{"formula": "Nb3Pd2", "sg": "I4/mmm", "case": "(101) surface, 11.0 Å film", "xc": "HISS", "calculated bandgap [eV]": 0.00}
{"formula": "Cs2TaBrCl3I2", "sg": "Fmm2", "xc": "HSE12s", "remark": "doubtful: a missing or small moment may come from starting with too little spin, or none", "calculated bandgap [eV]": 0.00}
{"formula": "BaGa2Si2", "sg": "Cmcm", "case": "(100) facet, 4.3 Å thick layer", "xc": "GGA-PBEsol", "calculated bandgap [eV]": 0.00}
{"formula": "HfZr2N", "sg": "R-3m", "case": "(11-20) facet, 8.0 Å thick layer", "xc": "HSE06 hybrid DFT", "calculated bandgap [eV]": 0.00}
{"formula": "Pt5Ni4", "case": "thin (001)-oriented layer, ≈8-Å-thick layer, film plane {210} in the underlying cubic frame, outermost Ni exchanged for Ir", "xc": "MVS", "calculated bandgap [eV]": 0.00}
{"formula": "Li2ZrO3", "sg": "Cmmm", "case": "(100) facet, 10.5 Å thick layer", "xc": "GGA-PBEsol", "calculated bandgap [eV]": 2.55, "lab value": "bulk Li2ZrO3 (C2/c): smallest direct gap = 5.5 eV (powder, UV-vis diffuse reflectance)"}
{"formula": "Rb2CaBr4", "sg": "C2/m", "case": "(010) facet, 10.8 Å thick layer", "xc": "DFT-LDA", "calculated bandgap [eV]": 3.46}
{"formula": "Ba2AgCu", "sg": "R3m", "case": "(11-20) surface, 9.2 Å film", "xc": "r2SCAN meta-GGA", "calculated bandgap [eV]": 0.00}
{"formula": "Zr3IrRh2Zn3", "sg": "P-62m", "case": "(10-10) facet, 18.8 Å thick layer", "xc": "vdW-DF3-opt1", "calculated bandgap [eV]": 0.00}
{"formula": "Sr5S4Se", "sg": "C2/m", "case": "(100) facet, 18.4 Å thick layer", "xc": "HSE06 hybrid DFT", "calculated bandgap [eV]": 1.64}
{"formula": "MgY2F8", "sg": "C2/m", "xc": "HSE06 hybrid DFT", "calculated bandgap [eV]": 9.58}
{"formula": "NiPtAl", "sg": "Pnma", "xc": "HSE06 hybrid DFT", "calculated bandgap [eV]": 0.00}
{"formula": "CaZr5N6", "case": "thin (010)-oriented layer, ≈15-Å-thick layer, film plane {110} in the underlying cubic frame, outermost N exchanged for C", "xc": "r2SCAN meta-GGA", "calculated bandgap [eV]": 0.00}
{"formula": "Ti4PtZn", "sg": "P4/mmm", "case": "(110) facet, 8.8 Å thick layer", "xc": "HSE06 hybrid DFT", "calculated bandgap [eV]": 0.00}
{"formula": "Cd4SnSe5", "sg": "I4/mmm", "case": "(100) facet, 4.0 Å thick layer", "xc": "HSE06 hybrid DFT", "calculated bandgap [eV]": 2.06}
{"formula": "TiPt", "case": "thin (110)-oriented layer, approximately 8 Å thick, with Ni on the outermost Pt sites", "xc": "HSE06 hybrid DFT", "calculated bandgap [eV]": 0.00}